First-principles data

Calculations on ordered In₀.₆Ga₀.₄P₀.₄As₀.₆ (Imm2, orthorhombic) with HSE06@PBE yield a calculated energy band gap of 0.82 eV.

Measurements on CHf2In (P63/mmc) find a = 3.308 Å (powder, X-ray diffraction). With r2SCAN, we obtain for CHf₂In MAX phase (P6₃/mmc, hexagonal) a unit cell dimension a of 3.310 Å and a c-axis length of 14.78 Å.

Calculations on the (010) facet of orthorhombic GeNi (Pnma, orthorhombic) (7.0 Å film) with PBE yield a work function φ of 4.55 eV.

Calculations on the (001) surface of RuCo2 (C2/m) (11.4 Å film) with r2SCAN yield an electronic density of states near the Fermi level (within about 0.2 eV) of 1.017 states/eV per atom, a spin polarisation near the Fermi level of -27.03 % and a highest spin moment of any atom of 1.988 Bohr magnetons.

In experiments on undoped SbI3 (R-3), the band gap is 2.1 eV (single crystal, 295 K, optical absorption). With LDA, we obtain for Zn substituting for Sb in rhombohedral SbI3 (R-3) (25% Zn) a calculated maximum gap around the Fermi energy of 1.876 eV and a calculated energy of the lowest unoccupied state relative to the highest occupied state of 0.000 eV.

With PBEsol+D3(BJ), we obtain for a sheet of Al2SeS (P3m1) (4 layers) (remark: doubtful) an ionization potential (IP) of 5.55 eV.

With PBEsol, we obtain for Asᵢ⁰ in ordered AlP₀.₅As₀.₅ (R3m, rhombohedral) (28-atom cell) a maximum atomic displacement in the host lattice of 1.078 Å.

With LDA, we obtain for C₂NbW (P4/mmm, tetragonal) a V/N of 10.5 A^3/atom.

Calculations on Au₂Li₇N₃ (R-3m, rhombohedral) with PBE yield a crystallographic density D_x of 5.684 g/cm3, a mean NN distance of 2.048 Å, a unit cell dimension a of 6.377 Å, a c-axis length of 12.06 Å and a mean Au–neighbor distance (2 nearest neighbors) of 2.068 Å.

Calculations on the (010) facet of Ge₂Si₃Sn (Imm2, orthorhombic) (8.1 Å film, hydrogen-capped) with HSE06@PBE yield a calculated energy band gap of 1.53 eV.

Calculations on the (100) facet of Br₂CuLi (Pmn2₁, orthorhombic) (8.0 Å film) with PBEsol yield a mean NN distance of 2.389 Å, a film thickness measured between the outermost atomic centers of 6.481 Å and a separation of the closest pair of atoms of 2.320 Å.

Measurements on bulk ZnS (2H, P63mc) find a band gap of 3.91 eV (2 K, gap at Gamma). Calculations on the (10-10) surface of wurtzite ZnS (P63mc) (10.0 Å film) with HSE06@PBE yield a calculated energy band gap of 3.35 eV.

Calculations on Al₂AsGaP₂ (P3m1, trigonal) with GLLB-SC yield a calculated minimum direct energy gap of 2.507 eV.

With PW91, we obtain for orthorhombic PtSi (Pnma) an electronic density of states near the Fermi level (within about 0.4 eV) of 0.255 states/eV per atom.

When undoped BP (F-43m) is measured, the band gap is 2.1 eV (indirect). Calculations on Si_{P} in BP (R3m, rhombohedral) (1 in 25) with r2SCAN yield a calculated maximum gap around the Fermi energy of 0.568 eV and a calculated energy of the lowest unoccupied state relative to the highest occupied state of 0.000 eV.

Calculations on CNNbTa (P3m1, trigonal) with r2SCAN yield an enthalpy of formation of -0.85 eV/atom.